According to r2SCAN, alpha-OsP4 in P2_1/c, monoclinic has an energy of formation of -0.45 eV per atom. At the r2SCAN+rVV10 level, Fr3BiBr6 in P4_2/m, tetragonal shows a lowest optical vibration of 25 cm⁻¹ and a top vibration frequency of 163 cm⁻¹. According to r2SCAN+D4, BiAlTe in P3m1, trigonal has a density of 5.80 g/cm³. According to r2SCAN, LaAlGe in I4_1md, tetragonal has a calculated band gap of 0.00 eV. Experimentally, it has a band gap of 0 eV (body-centred tetragonal, LaPtSi type, metallic, no gap). According to HSE06, β-GaSe in P63/mmc has a calculated least direct gap of 1.66 eV. Experiment gives it a smallest direct gap of 1.97 eV (powder, diffuse reflectance). At the r2SCAN+rVV10 level, PdPt2S6 in R-3m, rhombohedral shows a density of 6.72 g/cm³, an energy above competing phases of 35 meV/atom and a cohesive energy of 4.28 eV/atom. According to phonons alone in PBEsol, at 300 K, TlTaSe2 in P6_3/mmc, hexagonal has a mean free path of electrons at 300 K of 5.9 nm. According to r2SCAN, BaCN2 in R3m, rhombohedral has a volume of 20.3 Å³ per atom.